Ca2Au3Sn2 (C2/m), neutral Ca-on-Au antisite (3-fold site), 42-atom cell
functional: GAM
average DOS within approximately ±0.4 eV of the Fermi level: 0.366 states/eV per atom

cubic PtMn3 (#221)
functional: GGA-PBEsol
average DOS within approximately ±0.4 eV of the Fermi level: 1.331 states/eV per atom
spin polarisation near the Fermi level: 9.84 %
largest local magnetic moment (spin contribution): 0.538 Bohr magnetons
measured: ordered moment = 3 μB (for Mn, give or take 0.3, at 77 K, by neutron diffraction, on a powder)

cubic AlRu2Nb (#225), Zn at the Ru position, 1/16 substitution
functional: GGA-PBEsol
average DOS within approximately ±0.4 eV of the Fermi level: 0.205 states/eV per atom

trigonal Y2BaS3 (#164), Br at the S position (next to 3 Ba and 3 Y), 16.7% Br doping
functional: r2SCAN+D3(BJ)
average DOS within approximately ±0.4 eV of the Fermi level: 0.426 states/eV per atom

monoclinic Sn6AuNi (#12), Pb at the Sn position (site 3 of 4), 1/24 substitution
functional: AM05
remark: doubtful
average DOS within approximately ±0.4 eV of the Fermi level: 0.473 states/eV per atom

hexagonal Cr2W3N5 (#187)
functional: HSE
average DOS within approximately ±0.4 eV of the Fermi level: 0.557 states/eV per atom

Ti2Rh (I4/mmm), Sr substituting for Rh, 1 in 9
functional: r²SCAN
average DOS within approximately ±0.4 eV of the Fermi level: 0.784 states/eV per atom

orthorhombic Fe3Sr2O3S2 (#55), N at the S position, 1/8 substitution
functional: DFT-LDA
average DOS within approximately ±0.4 eV of the Fermi level: 0.613 states/eV per atom
spin polarisation near the Fermi level: -51.00 %
net spin magnetization integrated over the cell: 45.09 Bohr magnetons
largest local magnetic moment (spin contribution): 3.409 Bohr magnetons

Co2Si (Pnma)
functional: GGA-PBEsol
average DOS within approximately ±0.4 eV of the Fermi level: 0.994 states/eV per atom
spin polarisation near the Fermi level: -3.66 %
largest local magnetic moment (spin contribution): 0.287 Bohr magnetons

InGaNSb (Pmn21)
functional: r2SCAN-L
average DOS within approximately ±0.4 eV of the Fermi level: 0.161 states/eV per atom

hexagonal Al3CuMg3Ge2 (#189)
functional: r2SCAN+SOC
average DOS within approximately ±0.4 eV of the Fermi level: 0.240 states/eV per atom

rhombohedral Ni (#166)
functional: GGA-PBEsol
remark: doubtful: it relaxed to a cell whose proportions differ from the given one's by over 8%
average DOS within approximately ±0.4 eV of the Fermi level: 1.573 states/eV per atom
spin polarisation near the Fermi level: -69.15 %
largest local magnetic moment (spin contribution): 0.666 Bohr magnetons
measured: Ni (Fm-3m): ordered moment = 0.62 μB (for Ni, neutron scattering)

Hf2ZrC3 (P-1), Sc substituting for Zr, 1 in 4
functional: HSE
average DOS within approximately ±0.4 eV of the Fermi level: 0.143 states/eV per atom

orthorhombic Cu5Au6Ni (#71)
functional: r²SCAN
average DOS within approximately ±0.4 eV of the Fermi level: 0.380 states/eV per atom

trigonal CuSc3Mg3Ge2 (#157), Ga at the Ge position, 1/6 substitution
functional: r2SCAN-L
average DOS within approximately ±0.4 eV of the Fermi level: 0.413 states/eV per atom

tetragonal Au4La3Sr (#123), neutral Sr antisite on the La site (site 3 of 3), 32-atom supercell
functional: HSE
average DOS within approximately ±0.4 eV of the Fermi level: 0.613 states/eV per atom